| formula | symmetry | case | functional | remark | result | experimental value |
|---|---|---|---|---|---|---|
| CdI2 | P-3m1 | freestanding sheet, 4-layer | HSE03 | - | conduction band minimum below the vacuum level 3.75 eV | - |
| (110) Ag5Ti2 surface | I4/mmm | film 6.1 angstroms in thickness | r2SCAN | - | average nearest-neighbor distance ⟨d_NN⟩ 2.814 angstrom; slab thickness between the outermost nuclei 4.166 angstrom; shortest interatomic distance 2.722 angstrom | - |
| (10-10) Cu2NiPd surface | R-3m | film 6.7 angstroms in thickness | HISS | - | density of states within about 0.2 eV of the Fermi energy 0.225 states/eV per atom; electron spin polarization in an energy window around E_F -3.95 %; maximum local spin moment 0.993 μB | - |
| MnP-type SV | - | - | PBEsol | - | density of states within about 0.2 eV of the Fermi energy 0.902 states/eV per atom | - |
| (010) AgCuSnTe3 surface | P21/m | film 4.3 angstroms in thickness | HSE06 | doubtful: this k-mesh is coarse for a metal | IP 4.82 eV | - |
| BaCu2S4Sn | P3121 | Se substituting for S (site 1 of 2), substitution level 1/12 | HSE06 | - | theoretical largest E_g near the Fermi energy 1.618 eV; theoretical ε(lowest unoccupied) − ε(highest occupied) 1.618 eV | undoped BaCu2S4Sn (P3121): band gap = 1.96 eV (powder, 295 K, diffuse reflectance) |
| (100) Al2Ba3Sn2 surface | Immm | film 4.6 angstroms in thickness | HSE06 | - | E_vac − E_F 2.33 eV | - |
| Al7Cu3Ni4 | Amm2 | Ge substituting for Al (site 2 of 7), 7.14% Ge substitution | WC | - | density of states within about 0.4 eV of the Fermi energy 0.288 states/eV per atom | - |